DFT results

CdHgTe<sub>2</sub> (P3m1) by r²SCAN => lowest optical phonon at the zone centre (negative if imaginary) 22.16 cm⁻¹
CaC2-type BaO<sub>2</sub> by PBE+D3(BJ) => volume 16.8 Å³ per atom [experiment: volume 16.33 Å³/atom (diffraction)]
Co<sub>2</sub>NiFe (I4/mmm) by GGA-PBEsol => density of states within about 0.2 eV of the Fermi level 0.978 states/eV per atom, mean Fermi velocity 3.105 10⁵ m/s, spin polarisation near the Fermi level -63.87 %, largest spin moment on one atom 2.507 μB
La<sub>2</sub>ScGaO<sub>6</sub> (P2<sub>1</sub>/c) by MACE-MPA-0 (machine-learned potential) => lowest optical phonon at the zone centre (negative if imaginary) 86.99 cm⁻¹